DFT results

TaMo3N4 in P-3m1, on the lattice of VMo3N4; PBE; electronic DOS in a window of about ±0.2 eV centered on the Fermi energy 0.360 states/eV per atom
In3Ga5Te3Se5 in P3m1, +1.6% biaxial strain in the (11-20) plane; r2SCAN+D3(BJ); atomic volume 29.1 Å³ per atom
Sn2GeSiO6 in R3; PBEsol; directionally averaged hole effective mass (harmonic mean) 0.492 m_0
ZnGaPS in R3m; SevenNet-l3i5 (machine-learned potential); atomic volume 20.6 Å³ per atom
lithium oxychloride in Pm-3m; PBEsol; lowest Γ-point phonon frequency excluding acoustic modes (imaginary reported as negative) 151.5 cm^-1; mean clamped-ion dielectric constant 3.243
wurtzite indium antimonide in P6_3mc, +3.6% biaxial strain in the (11-20) plane; PET-OMAD-S+D3(BJ) (machine-learned potential); strain energy 20.53 meV per atom; average in-plane stress (σ_xx + σ_yy)/2 (tensile > 0) 2.704 GPa
intermetallic GaAlBi2 in P3m1, +1% biaxial strain in the (0001) plane; PBEsol+D3(BJ) (remark: doubtful); electronic DOS in a window of about ±0.2 eV centered on the Fermi energy 0.040 states/eV per atom
CoNi3Si8 in Cmmm, +4.5% uniaxial strain along [010], other dimensions held; PBE; electronic DOS in a window of about ±0.4 eV centered on the Fermi energy 0.228 states/eV per atom
tetragonal barium peroxide in I4/mmm; PBE; computed minimum direct band gap 2.263 eV
2H-SiGe, -0.8% biaxial strain in the (0001) plane; PBEsol (remark: without LO-TO splitting); ω_max(Γ) 411 cm^-1 [experimental value: Si0.5Ge0.5 (diamond-type random alloy, Fd-3m): highest zone-centre phonon = 490 cm⁻¹ (film, 300 K, Raman scattering)]
GdFeInO4 (gadolinium iron indium oxide) in I4mm; PBEsol; E_form -1.99 eV atom⁻¹
intermetallic MnPtSn in P4_2/mmc; rev-vdW-DF2; electronic DOS in a window of about ±0.2 eV centered on the Fermi energy 0.519 states/eV per atom; spin polarisation near the Fermi level -21.55 %; maximum local spin moment 3.905 Bohr magnetons [experimental value: MnPtSn (cubic half-Heusler, F-43m): ordered moment = 3.52 μB (for Mn, 2 K, powder neutron diffraction)]
intermetallic Ti12In2TlSn in P-6m2; PBE (remark: doubtful: the average over energy may be far from the value at the Fermi level itself, and can even change the other way); electronic DOS in a window of about ±0.4 eV centered on the Fermi energy 1.183 states/eV per atom
potassium chloride in P6_3/mmc; PBEsol (remark: doubtful: it includes the strain energy of another functional's geometry); energy relative to the rock-salt phase 70.49 meV per atom
ZrNbCN in P4mm, -1.5% uniaxial strain along [001]; PBE; electronic DOS in a window of about ±0.4 eV centered on the Fermi energy 0.377 states/eV per atom; strain energy 4.807 meV per atom; uniaxial stress σ (positive in tension) -9.238 GPa
GaAl2N3 (gallium aluminum nitride) in Pm, +0.5% uniaxial strain along [010]; PBE; atomic volume 11.0 Å³ per atom
CsInCl2 (cesium indium chloride) in Cmcm, +4.5% shear strain between [100] and [001]; HSE06@PBE; computed minimum direct band gap 2.649 eV
sinoite (disilicon dinitride oxide), -1% biaxial strain in the (100) plane; PBEsol; atomic volume 11.8 Å³ per atom [experimental value: unstrained Si2N2O (Cmc21): volume = 11.81 Å³/atom (diffraction)]
zirconium ditelluride in P-3m1; LDA+SOC; electronic DOS in a window of about ±0.2 eV centered on the Fermi energy 0.367 states/eV per atom; mean carrier speed at the Fermi energy 4.930 10⁵ m/s
SnSi2 (tin silicide) in Imm2, +3.38% shear strain between [010] and [001]; PBE; average nearest-neighbour interatomic distance 2.453 angstrom; distance from tin to the closest atom in its first coordination shell 2.597 angstrom; maximum first-shell Sn–neighbour separation r_max 2.648 angstrom
CdI2-type hafnium diselenide; PBE+D3(BJ); Hill-averaged shear modulus G_H 26.94 GPa; E_Hill 64.89 GPa; C11 120.2 GPa; C12 23.43 GPa; C13 8.83 GPa
GaBSb2 in Cm; PBE; E_form 0.50 eV atom⁻¹
CdSnZnO3 in P4mm; HSE06@PBE; computed electronic band gap 0.92 eV
Zr2SiGeO8 in Pmmm, -1.5% biaxial strain in the (010) plane, other dimensions held; HSE06@PBE; computed minimum direct band gap 3.549 eV